Calculated properties

Au-Cu-In compound AuCu2In in P4/mmm, tetragonal, fixed AuAg2In cell by r2SCAN meta-GGA → electronic DOS in a window of about ±0.2 eV centered on the Fermi energy 0.305 states/eV per atom, mean Fermi speed 11.28 10⁵ m/s
InSbSe3 in Cmc21, orthorhombic by MACE-MPA-0+D3(BJ) (machine-learned potential) → cell volume per atom 26.3 A^3/atom
face-centered cubic Pt by SCAN → cell volume per atom 14.9 A^3/atom; vs expt.: volume 15.09 Å³/atom (diffraction)
LuTi2Co3 in P4/mmm by r2SCAN+rVV10 → cell volume per atom 14.5 A^3/atom